Computed values

Crystal; Symmetry; System; measured; Functional; Result
KCu2SiS4; Pbcm; -; -; r2SCAN; volume per atom 23.6 Å^3/atom
MnAu3Pb2Sn2; P-3m1; -; -; r2SCAN; "calculated density 11.42 g/cm³; formation energy ΔEcp relative to the most competing phases 96 meV atom⁻¹; E_coh 3.27 eV atom⁻¹; electronic density of states at the Fermi level N(EF) 0.34 per eV per atom"
orthorhombic CaHfO3; Pnma; -; -; HSE06; "calculated minimum vertical gap between the valence and conduction bands 6.15 eV; calculated Eg^SOC 6.09 eV; calculated density 6.96 g/cm³; formation energy ΔEcp relative to the most competing phases -34 meV atom⁻¹"
Rh3Pt3Sn2Bi4; P-3m1; point defect Vac_Pt^{×}, under platinum-rich conditions; -; r²SCAN+rVV10; ΔEf 0.12 eV
PaNF; R-3m; -; -; r2SCAN; magnetic moment per atom 0.00 μ_B/atom
Li15CuNi4(PO4)8; P1; -; -; r²SCAN+U; modulus of elasticity in tension 80 GPa
Ca2Si5N8; Pmn2_1; -; -; r²SCAN+U ΔSCF, scaled to measurement; estimated E_abs (Ce³⁺, lowest 4f→5d) 2.83 eV
ZnGaPS; R3m; point defect Cu_Zn; -; the study of a defect (r²SCAN, against HSE06's band edges, with one trapped carrier's self-interaction removed); defect formation energy at mid-gap under the most favorable growth conditions -0.11 eV
ScZr2SnN2; P63/mmc; -; -; r2SCAN; "calculated density 6.82 g/cm³; formation energy ΔEcp relative to the most competing phases 79 meV atom⁻¹; E_coh 6.23 eV atom⁻¹; electronic density of states at the Fermi level N(EF) 0.45 per eV per atom"
MgAl2Ge2; P-3m1; -; -; r2SCAN; volume per atom 19.6 Å^3/atom
ZnBe4S5; Cmc2_1; -; -; HISS; "calculated HISS band gap 5.30 eV; calculated difference between the lowest direct and fundamental band gaps (E_dir − Eg) in HISS 0.10 eV"
YZrCu2As3; R3m; -; -; r2SCAN; volume per atom 19.1 Å^3/atom
CaNi5Pt42; P-3m1; -; -; r2SCAN; "calculated density 19.58 g/cm³; formation energy ΔEcp relative to the most competing phases 19 meV atom⁻¹; E_coh 5.60 eV atom⁻¹; electronic density of states at the Fermi level N(EF) 1.20 per eV per atom"
GdIn7Se19S; P2_1; -; -; r²SCAN+rVV10; compression modulus 17 GPa
SnH6C2P2O6; P6_3; -; -; optB86b-vdW; magnetic moment per atom 0.00 μ_B/atom
BaAu2O2; I4_1/amd; -; -; HSE06; "calculated minimum vertical gap between the valence and conduction bands 2.52 eV; calculated Eg^SOC 1.96 eV"
2H-WS2; P6_3/mmc; -; refractive index 3.75 (at 1550 nm, in the basal plane, spectroscopic ellipsometry), size of the birefringence 1.31 (roughly, optically negative, for light of 1,550 nm, by spectroscopic ellipsometry, on exfoliated multilayer flakes); r²SCAN, of the electrons alone, at long wavelengths; "RI 3.264; birefringence 1.310"
V3(PO4)2; P2_1/c; -; -; r2SCAN; compression modulus 99 GPa
Ba5(BO3)3Br; P2_1; -; -; r²SCAN+rVV10; magnetic moment per atom 0.00 μ_B/atom
LuGeO3; P4_12_12; -; -; HSE06; "calculated minimum vertical gap between the valence and conduction bands 4.94 eV; calculated Eg^SOC 4.91 eV"
BaZn(CN2)2; I-42d; -; BaZn(CN2)2 (Pbca): volume 15.48 Å³/atom (293 K, diffraction); r2SCAN; volume per atom 15.2 Å^3/atom
SrPd2Pt3; P6/mmm; -; -; r2SCAN; "calculated density 13.24 g/cm³; formation energy ΔEcp relative to the most competing phases -12 meV atom⁻¹; E_coh 5.07 eV atom⁻¹; electronic density of states at the Fermi level N(EF) 0.59 per eV per atom"
Mg3Se2S; Immm; -; -; G0W0 with spin-orbit coupling; calculated energy band gap 3.78 eV
NiSn; C2/m; (31-2)-oriented surface, spin-paired calculation; -; r2SCAN; surface energy per unit area 1.15 J/m2